First-principles data

HISS gives Rb3WO3F3 (space group R3, No. 146) a computed E_gap of 6.94 eV.
SOGGA11 predicts that SrBeSbH (space group P3m1, No. 156) has a formation energy from the elements of -0.63 eV atom⁻¹.
revTPSS predicts that Na2ScSbTe4 (space group P2/m) has an electron effective mass of 0.19 m0.
DFT-HSE06 predicts that Hf3Al2B4 (space group R32, No. 155) (+0.8% uniaxial strain parallel to [1-100]) has a computed E_gap of 0.00 eV.
MACE-MPA-0 (machine-learned potential) predicts that tetrataenite (NiFe) (shear strain of +2.4% between the [001] and [100] directions) has a lowest zone-center optical phonon frequency (negative if imaginary) of 165.9 cm⁻¹.
optB88-vdW predicts that Li3Tl2Br5 (space group C2/m, No. 12) (biaxial ε_∥ = +0.5%, (001) plane) has an atomic volume of 27.8 Å³ per atom.
DFT-r2SCAN gives CuGeP2 (space group I-42d, No. 122) (biaxial ε_∥ = +1%, (001) plane) a unit-cell parameter a of 5.378 angstrom, a cell length c of 10.36 angstrom, a mass per unit volume of 4.393 g/cm^3, an average nearest-neighbor distance ⟨d_NN⟩ of 2.279 angstrom, a shortest center-to-vertex distance in the Ge coordination polyhedron of 2.345 angstrom and a maximum distance from Ge to its first-shell neighbors of 2.345 angstrom.
DFT (LDA) predicts that Ti3TaIn2 (space group P4/mmm, No. 123) (at 7.5 GPa) has a computed E_gap of 0.00 eV.
DFT-r2SCAN predicts that SrTiSb (space group I4/mmm, No. 139) (biaxial ε_∥ = -0.5%, (110) plane) has a density of states within about 0.2 eV of the Fermi energy of 0.973 states/eV per atom, an energy difference ΔE with respect to the unstrained lattice of 0.499 meV atom⁻¹ and a mean in-plane normal stress in the tension-positive convention of -0.562 GPa.
r2SCAN+rVV10 gives VNi (space group P2_1/m, No. 11) (+1.6% uniaxial strain parallel to [010]) an atomic volume of 11.6 Å³ per atom.
DFT-PBEsol gives PbHgSTe (space group Pmm2, No. 25) (remark: doubtful: it relaxed to a cell whose proportions differ from the given one's by over 8%) a lowest zone-center optical phonon frequency (negative if imaginary) of -33.04 cm⁻¹, a ⟨ε_∞⟩ of 10.48 and a mean long-wavelength refractive index of 3.238.
r2SCAN+SOC gives PtAg (space group P-3m1, No. 164) (at the lattice parameters of AuAg) a computed E_gap of 0.00 eV.
DFT-r2SCAN gives Co2C (space group Pnnm) (-1.5% biaxial strain in the (001) plane) a unit-cell parameter a of 4.255 angstrom, a cell length b of 4.257 angstrom, a cell length c of 2.890 angstrom, a mass per unit volume of 8.238 g/cm^3, an average nearest-neighbor distance ⟨d_NN⟩ of 1.857 angstrom and a shortest center-to-vertex distance in the C coordination polyhedron of 1.857 angstrom. When Co2C (Pnnm) is measured, a = 4.465 Å (powder, on the paper's own axes). When unstrained Co2C (Pnnm) is measured, the density is 7.76 g/cm³.
DFT-r2SCAN predicts that Ru5Co (space group P4/mmm, No. 123) has an atomic volume of 13.2 Å³ per atom.
PET-OMAD-S (machine-learned potential) predicts that KInS2 (space group I-4m2, No. 119) has a bulk modulus B of 33 GPa.
LC-ωPBE gives strontium zinc oxide (space group R-3m, No. 166) (ε_biax = +2.4% in the (0001) plane, all other strains zero) a computed E_g^dir of 9.770 eV. Measurements on SrZnO2 (Pnma) find a band gap of 3.95 eV (nanostructure, optical absorption edge).
DFT-PBEsol predicts that YPbGe (space group Pm) has an atomic volume of 24.0 Å³ per atom.
rSCAN predicts that Al2AsSb (space group P-4m2, No. 115) has a formation energy from the elements of -0.42 eV atom⁻¹.
r2SCANh predicts that trigonal selenium (space group P3_121, No. 152) (+2% uniaxial strain parallel to [0001]) has a computed E_g^dir of 1.479 eV. Experimentally, unstrained Se (P3221) has a smallest direct gap of 1.95 eV (at an unstated temperature).
DFT-r2SCAN predicts that PbGeSi2O8 (space group Immm, No. 71) (remark: without LO-TO splitting) has a highest-frequency Γ mode without LO–TO splitting of 882 cm⁻¹.
HISS gives TiOs2Sn (space group Fm-3m) (on the lattice of TiOs2Ge) a lowest zone-center optical phonon frequency (negative if imaginary) of 230.6 cm⁻¹.
r2SCAN+SOC predicts that ZrV3N4 (space group I4/mmm, No. 139) has a density of states within about 0.2 eV of the Fermi energy of 0.837 states/eV per atom.
HSE03 gives CaNi2InZn2 (space group P-3m1, No. 164) a C33 of 67.65 GPa, a C44 of 31.15 GPa, a polycrystalline Poisson's ratio ν (Hill average) of 0.304, a longitudinal acoustic velocity (polycrystalline average) of 4.069 km/s, a transverse sound velocity v_t of the polycrystalline aggregate of 2.159 km/s and a Debye temperature derived from elastic moduli of 274.9 K.
LAK gives Ti3In (space group P4/mmm, No. 123) (remark: doubtful: it includes the strain energy of another functional's geometry) a formation energy from the elements of -0.09 eV atom⁻¹.
DFT (LDA) predicts that K2ScInO4 (space group P2/m, No. 10) has an electron effective mass of 0.37 m0.
HISS+SOC gives Ti3C2Ge (space group P63/mmc) (+0.8% biaxial strain in the (0001) plane) a computed E_gap of 0.00 eV. In the lab, unstrained Ti3C2Ge (MAX phase, P63/mmc) shows a band gap of 0 eV (a metal, no gap).
DFT-HSE06 predicts that CuLa2N2 (space group I4/mmm) has a density of states within about 0.2 eV of the Fermi energy of 0.270 states/eV per atom.
DFT-HSE06 gives YPt2Ag3 (space group Imm2, No. 44) a density of states within about 0.2 eV of the Fermi energy of 0.228 states/eV per atom.
DFT-r2SCAN predicts that CsRbKIrBr6 (space group F-43m, No. 216) has a harmonic mean of the directional hole effective masses of 2.593 m0 and a highest Gamma-point phonon wavenumber of the calculated cell of 220.2 cm⁻¹.
AM05 gives Ge2Si3C3 (space group P3m1) a density of states within about 0.2 eV of the Fermi energy of 0.250 states/eV per atom.
DFT-r2SCAN gives strontium metavanadate (space group C2/m, No. 12) an atomic volume of 13.1 Å³ per atom. When SrV2O6 (Pnma) is measured, the volume is 12.49 Å³/atom (diffraction).
MACE-MPA-0+D3(BJ) (machine-learned potential) predicts that CaOCl (space group C2/m, No. 12) has an atomic volume of 19.4 Å³ per atom.